Task: estimate the hybrid DFT (HSE06) result for InZrCu4 (No. 216) (remark: doubtful: it includes the strain energy of another functional's geometry).
Answer: heat of formation -0.14 eV/atom

Task: estimate the SG4 result for CuAl6Sb2 (No. 189).
Answer: heat of formation 0.08 eV/atom

Q: What does WC give for HfZrO4 (No. 65)?
A: The heat of formation is -3.50 eV/atom.

Q: What does DFT (LDA) give for YCuZnGa2 (I4mm) (remark: doubtful: it includes the strain energy of another functional's geometry)?
A: The heat of formation is -0.48 eV/atom.

Task: estimate the BEEF-vdW result for TiMoIr2Co4 (No. 65) (remark: doubtful: it includes the strain energy of another functional's geometry).
Answer: heat of formation -0.25 eV/atom

Q: What does DFT (LDA) give for Ta3WSi2C6 (No. 156) (remark: doubtful: it includes the strain energy of another functional's geometry)?
A: The heat of formation is 0.19 eV/atom.

Q: What does MACE-MPA-0 (machine-learned potential) give for Au4Cu3Zn (No. 139)?
A: The heat of formation is -0.10 eV/atom.

Q: What does MACE-MPA-0 (machine-learned potential) give for CaB2GeO6 (R-3)?
A: The heat of formation is -2.55 eV/atom.

Task: estimate the r2SCAN+rVV10 result for FeRh2Ga (No. 123).
Answer: heat of formation -0.51 eV/atom

Task: estimate the MS1 result for BeCdPb2As4 (I-4) (remark: doubtful: it includes the strain energy of another functional's geometry).
Answer: heat of formation -0.02 eV/atom

Q: What does DFT (LDA) give for VTe2 (No. 186) (remark: doubtful: it includes the strain energy of another functional's geometry)?
A: The heat of formation is -0.25 eV/atom.

Q: What does MACE-MPA-0 (machine-learned potential) give for ZrTe2 (No. 205) (remark: doubtful: it includes the strain energy of another functional's geometry)?
A: The heat of formation is -0.62 eV/atom.
Experimentally, ZrTe2 (P-3m1) has a formation enthalpy of -294.1 kJ/mol (powder, 298.15 K, fluorine combustion calorimetry).